Simulation summary

We ran PBEsol on Hf1 O4 Zr1 (space group P-4m2) (-2% biaxial strain in the (001) plane) and found that its volume is 11 Å³/atom.
When Cu1 Gd1 La1 O4 (space group I4mm) (-1.5% biaxial strain in the (001) plane) is calculated with PBE, the largest local magnetic moment (spin contribution) is 6.765 μB, the energy difference ΔE with respect to the unstrained lattice is 7.269 meV atom⁻¹ and the average of the two in-plane principal stresses (tension taken as positive) is -5.471 GPa.
When In1 La1 O3 (Pnma) is measured, the volume is 13.97 Å³/atom (295 K, diffraction). We ran SevenNet-0+D3(BJ) (machine-learned potential) on In1 La1 O3 (space group R-3c) and found that its volume is 14 Å³/atom.
When H2 Li1 Na1 (space group P4/mmm) (-1% biaxial strain in the (001) plane) is calculated with GW (G₀W₀@PBE), the calculated band gap is 5.8 eV.
We ran LDA on Cd4 O4 P1 Y1 (space group P4/mmm) (+1.6% biaxial strain in the (001) plane) and found that its energy difference ΔE with respect to the unstrained lattice is 5.633 meV atom⁻¹ and its average of the two in-plane principal stresses (tension taken as positive) is 3.692 GPa.
We ran r2SCAN+D3(BJ) on Ca1 Cl2 Cs2 H2 (space group P4/mmm) and found that its electron band mass is 1.15 m_0.
We ran PBEsol on Sn3SSe2 (space group Cmcm) and found that its E_f is -0.4 eV per atom.
We ran r2SCAN+rVV10 on Cd2MgSeTe2 (space group P3m1) and found that its electron band mass is 0.12 m_0.
Experimentally, Ta2O5 (Pmmm) at ambient pressure has a volume of 12.73 Å³/atom (diffraction). We ran PET-OMat-S (machine-learned potential) on B-Ta2O5 (space group C2/c) (at 4 GPa) and found that its volume is 12 Å³/atom.
When Ni1 Si1 Ti2 (space group I-4m2) is calculated with PBE (remark: doubtful: it includes the strain energy of another functional's geometry), the E_f is -0.5 eV per atom.
We ran MACE-MPA-0 (machine-learned potential) on C1 Hf1 N1 Zr1 (space group P-6m2) (-1% biaxial strain in the (0001) plane) and found that its energy difference ΔE with respect to the unstrained lattice is 4.452 meV atom⁻¹ and its average of the two in-plane principal stresses (tension taken as positive) is -5.756 GPa.
We ran WC on Co3 Ge1 Si2 Ti3 (space group P-62m) (remark: doubtful: it includes the strain energy of another functional's geometry) and found that its E_f is -0.8 eV per atom.
When TiNbN2 (space group P-6m2) (on the lattice of HfNbN2) is calculated with LDA, the electronic density of states near the Fermi level (within about 0.2 eV) is 0.530 states/eV per atom and the Fermi-surface average of v_F is 3.187 10⁵ m/s.
When Hf1 N2 Zr1 (space group P-6m2) is calculated with revPBE, the E_f is -1.8 eV per atom.
We ran PET-MAD-S 1.6 (machine-learned potential) on Al1 C1 N1 Ti1 (space group R3m) and found that its stiffness matrix element C44 is 167.5 GPa.
In the lab, unstrained TiO2 (anatase, I41/amd) shows a smallest direct gap of 3.5 eV. We ran PBEsol on anatase TiO2 (space group I4_1/amd) (-1.2% biaxial strain in the (001) plane) and found that its calculated minimum vertical band gap is 2.517 eV.